Simulation summary

Zr₂GeSiO₈ [Cmmm]
functional: PBE
crystal density: 5.180 g cm⁻³
nearest-neighbor distance averaged over all atoms: 1.892 Å
unit-cell parameter a: 6.507 Å
unit-cell parameter b: 6.670 Å
lattice constant c: 6.074 Å
average distance from the Ge site to its 6 nearest neighbors: 1.965 Å

low-cristobalite aluminium phosphate [C222₁]
functional: PBEsol
calculated minimum direct band gap: 5.642 eV

Sr₄RuIrO₈ [C2/m], biaxial ε∥ = -3%, (010) plane
functional: PBEsol
remark: doubtful
maximum atom-resolved spin moment: 0.000 Bohr magnetons
ΔE vs. the undeformed cell: 20.43 meV/atom

WMoSe2Te2 [P-6m2], +2.25% uniaxial strain along [1-100]
functional: optB88-vdW
CBM effective mass: 0.49 m_0

Sr₂HfTiO₆ [Amm2]
functional: rVV10
volume: 13.5 Å³ per atom

TaW [Cmmm], ε_biax = +2.4% in the (001) plane, all other strains zero
functional: rev-vdW-DF2
electronic density of states near the Fermi level (within about 0.2 eV): 0.772 states/eV per atom
Fermi-surface average of vF: 6.208 10⁵ m/s
ΔE vs. the undeformed cell: 30.86 meV/atom
average in-plane stress (σxx + σyy)/2 (tensile > 0): 11.53 GPa

W₆CdSiSe₆ [P6̄]
functional: r²SCAN
remark: doubtful: it includes the strain energy of another functional's geometry
heat of formation: -0.03 eV/atom

Pb₂SnTiO₆ [P4/mmm]
functional: PBEsol
volume: 12.8 Å³ per atom

In₂GaS₃ [Immm]
functional: LAK
remark: doubtful: it includes the strain energy of another functional's geometry
heat of formation: -0.53 eV/atom

Ga₃AlO₆ [R3]
functional: revPBE
heat of formation: -1.93 eV/atom

alpha-quartz silicon dioxide [P3₂21]
functional: MACE-MPA-0+D3(BJ) (machine-learned potential)
volume: 12.6 Å³ per atom
experimental value: volume 12.54 Å³/atom (diffraction)

Ir₂Cu₃Al₃ [P6̄m2], 8 GPa
functional: PBE
unit-cell parameter a: 4.157 Å
lattice constant c: 7.559 Å
crystal density: 9.630 g cm⁻³
nearest-neighbor distance averaged over all atoms: 2.434 Å
minimum first-shell coordination distance d_min of Al: 2.400 Å
maximum first-shell Al–neighbour separation r_max: 2.733 Å

ZnCdIn₄O₈ [F4̄3m]
functional: HSE06@PBE
calculated minimum direct band gap: 2.503 eV

Pb₃VO₄F₃ [R3]
functional: PBE+U
heat of formation: -2.28 eV/atom

Bi₂TiAlO₆ [R3]
functional: MACE-MPA-0 (machine-learned potential)
volume: 12.1 Å³ per atom

SnSiC₂ [P4̄m2]
functional: r²SCAN+rVV10
CBM effective mass: 0.30 m_0